1. BaSi [Cmcm]: r²SCAN atomic volume 31.6 A^3/atom; vs lab value: volume = 30.97 Å³/atom (diffraction)
2. InBr [Cmcm]: r²SCAN+rVV10 atomic volume 31.1 A^3/atom; vs lab value: volume = 32.67 Å³/atom (diffraction)